Nb5Pd in Cmmm, +2% biaxial strain in the (010) plane | GGA-PBEsol | average DOS within approximately ±0.2 eV of the Fermi level 0.864 states/eV per atom | elastic strain energy 11.02 meV per atom | mean biaxial stress (tension positive) 5.183 GPa
Ta₂NbIn in #123 | HSE06 | calculated band gap 0.00 eV
HfWSi in #46 | GGA-PBEsol | K0 209 GPa
Pd5GaSe in P4/mmm | PET-MAD-S 1.6 (machine-learned potential) | lowest ω_opt(Γ) (< 0 if imaginary) 80.19 cm⁻¹
BaSrZnTeO6 in F-43m | GGA-PBEsol | νH 0.288 | polycrystalline P-wave velocity 5.863 km/s | polycrystalline transverse sound velocity 3.200 km/s | ΘD (elastic) 452.2 K
TiIr₇ in #225, (001) in-plane biaxial strain of +1% | HSE06 | mean atomic volume 14.2 A^3/atom
Mg₃HgS₃Te in #25 | GGA-PBEsol (remark: without LO-TO splitting) | top zone-centre optical mode 347 cm⁻¹
MgTe in F-43m, +1.6% biaxial strain in the (001) plane | GGA-PBEsol | mean atomic volume 33.7 A^3/atom [experiment: unstrained MgTe (P63mc): volume 33.00 Å³/atom (diffraction)]
ordered AlP₀.₇₅As₀.₂₅ in #166 | r²SCAN (remark: without LO-TO splitting) | top zone-centre optical mode 376 cm⁻¹
Pb2SbI in R-3m | GGA-PBEsol | mean atomic volume 34.7 A^3/atom
Al₂GeO in #122 | r²SCAN+rVV10 | average DOS within approximately ±0.2 eV of the Fermi level 0.059 states/eV per atom
γ-GaSe in R3m, +2% uniaxial strain along [1-100] | SevenNet-l3i5+D3(BJ) (machine-learned potential) (remark: without LO-TO splitting) | top zone-centre optical mode 283 cm⁻¹ [experiment: unstrained GaSe (γ, R3m): highest zone-centre phonon 307.4 cm⁻¹ (single crystal, 298 K, A1 mode, Raman scattering)]
InGa₃Al₂As₆ in #25, fixed InGa₃Al₂P₆ cell | DD-r²SCANH | calculated band gap 1.81 eV
LiSrCuF₆ in #149, uniaxially strained by +2.25% along [11̄00] | HSE06 (remark: without LO-TO splitting) | top zone-centre optical mode 523 cm⁻¹
CuSnSb₂ in #65 | HISS (remark: doubtful) | Fermi velocity averaged over the Fermi surface 9.517 10⁵ m/s
MgCdSeS in #25, (001) in-plane biaxial strain of -1.5% | r²SCAN | mean atomic volume 20.1 A^3/atom
HfTiN₂O in #107, (110) in-plane biaxial strain of +0.8% | GGA-PBEsol | lowest ω_opt(Γ) (< 0 if imaginary) 174.9 cm⁻¹
Pd10ZnCd in C2/m | MACE-MPA-0 (machine-learned potential) | K0 143 GPa
Li₂GaBS₄ in #82, fixed Li₂ScBS₄ cell | HSE06 | calculated smallest direct gap 4.503 eV
Cd4ZnHgSe6 in Cm | Stillinger-Weber (force field) | mean atomic volume 26.9 A^3/atom
BaLiN in #107 | SevenNet-l3i5 (machine-learned potential) (remark: without LO-TO splitting) | top zone-centre optical mode 546 cm⁻¹
ZrC (zirconium carbide) in #191 | GGA-PBEsol | average DOS within approximately ±0.2 eV of the Fermi level 0.472 states/eV per atom | free-carrier plasma energy averaged over all directions 4.736 eV | ωp (basal plane) 4.930 eV | unscreened plasma frequency along c 4.322 eV | directionally averaged resistivity–mean free path product 12.18 10⁻¹⁶ Ω m² | resistivity–mean free path product in the basal plane 11.55 10⁻¹⁶ Ω m²
Ti₂TaCu₃ in #47 | r²SCAN-L (remark: doubtful: it relaxed to a cell whose proportions differ from the given one's by over 8%) | mean atomic volume 14.5 A^3/atom
L13 Pt₃Cu | HSE06 | calculated band gap 0.00 eV